DFT results

ordered Ge$_{0.75}$Si$_{0.25}$ (P-6m2); r²SCAN; lattice parameter a 3.958 Å; cell length c 12.97 Å
Cl2 F6 Ru1 V1 (Fm-3m), Ta-for-Ru substitution, 1 in 4; GGA-PBE (remark: doubtful: the cells may be in different spin or electronic states, so their differences needn't come from the stated change); lattice parameter a 8.084 Å; average bond length at the dopant site (6 nearest neighbors) 1.946 Å; relative variation of the volume per atom 2.639 %
Al4 As7 Ga3 (Cm), Zn-for-Ga substitution (site 2 of 3), 1 in 9; GGA-PBE; lattice parameter a 7.040 Å; b 4.064 Å; cell length c 23.30 Å; average bond length at the dopant site (4 nearest neighbors) 2.467 Å; relative variation of the volume per atom -0.185 %
Ag5 Cu1 Sn2 (Pm), Pb-for-Sn substitution (site 1 of 2), 12.5% Pb; r²SCAN; lattice parameter a 5.129 Å; b 4.720 Å; cell length c 6.024 Å; average bond length at the dopant site (12 nearest neighbors) 3.020 Å; relative variation of the volume per atom 0.844 %
Ba2YNbO6 (Fm-3m); r²SCAN; lattice parameter a 8.460 Å; D$_{calc}$ 6.060 g/cm^3; ⟨d$_{NN}$⟩ 2.219 Å; minimum nearest-neighbour distance 1.995 Å [lab value: a = 8.436 Å, density = 6.11 g/cm³]
B1 Co1 Fe1 (Fmmm); GGA-PBEsol; lattice parameter a 4.130 Å; b 6.944 Å; cell length c 7.128 Å
rock salt PbTe, Sb-for-Pb substitution, 25% Sb; GGA-PBEsol; lattice parameter a 6.385 Å; average bond length at the dopant site (6 nearest neighbors) 3.193 Å; relative variation of the volume per atom -2.361 %
ordered Mo$_{0.5}$W$_{0.5}$O$_3$ (P4mm); GGA-PBE; lattice parameter a 5.331 Å; cell length c 4.066 Å
Nb1 S2 (P6$_3$/mmc); PBE+D3(BJ); lattice parameter a 3.301 Å; cell length c 11.50 Å [lab value: a = 3.31, c = 11.89 Å (2H, diffraction)]
Al1 Nb1 Ru4 Ti2 (R-3m); GGA-PBE; lattice parameter a 4.362 Å; cell length c 21.44 Å
Al2 As2 La1 Rb1 (Pm), Sn-for-As substitution (3-fold site), 1 in 8; GGA-PBE; lattice parameter a 5.628 Å; b 4.114 Å; cell length c 8.973 Å; average bond length at the dopant site (3 nearest neighbors) 2.836 Å; relative variation of the volume per atom 1.120 %
B1 O1 W4 (I-4m2); GGA-PBE; lattice parameter a 4.355 Å; cell length c 8.040 Å; D$_{calc}$ 16.60 g/cm^3; ⟨d$_{NN}$⟩ 2.173 Å; minimum nearest-neighbour distance 2.163 Å
ordered W$_{0.5}$Mo$_{0.5}$N (Pmm2), Nb-for-W substitution, 1 in 8; GGA-PBE; lattice parameter a 2.874 Å; b 2.874 Å; cell length c 4.990 Å; average bond length at the dopant site (6 nearest neighbors) 2.208 Å; relative variation of the volume per atom 0.290 %
Ga1 N3 Sc2 (Cmc2$_1$); r²SCAN; lattice parameter a 10.73 Å; b 6.184 Å; cell length c 4.574 Å
ZrSnS4 (P3m1), I substituting for S (site 3 of 8), 1 in 24; PBE+D3(BJ); lattice parameter a 3.669 Å; cell length c 23.65 Å; average bond length at the dopant site (3 nearest neighbors) 3.012 Å; relative variation of the volume per atom 2.791 %
In1 Li1 Te2 (P3m1); GGA-PBEsol; lattice parameter a 4.506 Å; cell length c 7.278 Å; D$_{calc}$ 4.891 g/cm^3; ⟨d$_{NN}$⟩ 2.711 Å; minimum nearest-neighbour distance 2.638 Å [lab value: In1 Li1 Te2 (tetragonal, I-42d): density = 4.87 g/cm³]
B2 RuAl (Pm-3m); GGA-PBEsol; lattice parameter a 2.976 Å; D$_{calc}$ 8.066 g/cm^3; ⟨d$_{NN}$⟩ 2.577 Å; avg. distance from Ru to its 8 NNs 2.577 Å [lab value: a = 2.992 Å (quoted from Fleischer et al.), density = 7.95 g/cm³ (B2)]
Ge1 Si1 W1 (I4mm), Ga-for-Ge substitution, 1 in 9; GGA-PBEsol; lattice parameter a 3.254 Å; cell length c 8.035 Å; average bond length at the dopant site (10 nearest neighbors) 2.675 Å; relative variation of the volume per atom 0.062 %
Cl1 Y1, 2D slab; GGA-PBEsol; lattice parameter a 3.661 Å; geometric thickness (center to center of the outermost atoms) 6.318 Å
ordered GaTe$_{0.75}$S$_{0.25}$ (P3m1), under -2% of biaxial strain in the (0001) plane; PBE+D3(BJ); lattice parameter a 3.895 Å; cell length c 16.60 Å
Al1 Ga1 N1 P1 (Pmm2), Sn-for-Ga substitution, 1 in 8; GGA-PBE; lattice parameter a 3.518 Å; b 3.621 Å; cell length c 4.962 Å; average bond length at the dopant site (4 nearest neighbors) 2.334 Å; relative variation of the volume per atom 1.877 %
Co1 Ni1 O6 Ti2 (R3); GGA-PBE; lattice parameter a 5.073 Å; cell length c 13.89 Å
L11 PtCu (R-3m), Ag substituting for Pt, 25% Ag; r²SCAN; lattice parameter a 2.748 Å; cell length c 12.72 Å; average bond length at the dopant site (12 nearest neighbors) 2.698 Å; relative variation of the volume per atom 1.566 %
SnGe7C4 (P3m1), P substituting for C (site 3 of 4), 25% P; GGA-PBEsol; lattice parameter a 3.652 Å; cell length c 18.26 Å; average bond length at the dopant site (4 nearest neighbors) 2.391 Å; relative variation of the volume per atom 11.05 %
alpha-Li$_3$N, C-for-N substitution, under +1% of biaxial strain in the (0001) plane, 1 in 8; GGA-PBE; lattice parameter a 3.671 Å; cell length c 3.906 Å; average bond length at the dopant site (8 nearest neighbors) 2.130 Å; relative variation of the volume per atom 1.178 %
ordered Ga$_{0.5}$Al$_{0.5}$Sb (R3m); GGA-PBE; lattice parameter a 4.400 Å; cell length c 21.53 Å
C1 Se1 Ti1 Zr1 (R3m), P-for-Se substitution, 1 in 7; GGA-PBEsol; lattice parameter a 3.348 Å; cell length c 18.02 Å; average bond length at the dopant site (6 nearest neighbors) 2.635 Å; relative variation of the volume per atom -0.947 %
Al1 As6 In5 (Cm), Sn-for-As substitution (site 3 of 6), 16.7% Sn; GGA-PBE; lattice parameter a 22.89 Å; b 4.347 Å; cell length c 7.591 Å; average bond length at the dopant site (4 nearest neighbors) 2.786 Å; relative variation of the volume per atom 4.450 %
ordered InSe$_{0.5}$S$_{0.5}$ (Pm), As-for-S substitution (site 2 of 2), 1 in 8; r²SCAN+D3(BJ); lattice parameter a 6.888 Å; b 3.979 Å; cell length c 8.531 Å; average bond length at the dopant site (3 nearest neighbors) 2.590 Å; relative variation of the volume per atom 0.067 %
ordered Mg$_{0.75}$Zn$_{0.25}$O (Cmmm); GGA-PBE; lattice parameter a 6.035 Å; b 8.539 Å; cell length c 3.023 Å
Se1 Te1 W1 (P6$_3$mc); PBE+D3(BJ); lattice parameter a 3.382 Å; cell length c 13.21 Å; D$_{calc}$ 9.912 g/cm^3; ⟨d$_{NN}$⟩ 2.601 Å; mean layer spacing 6.605 Å
Co1 Fe1 Ni1 (Imm2); DFT-LDA; lattice parameter a 2.400 Å; b 3.487 Å; cell length c 7.334 Å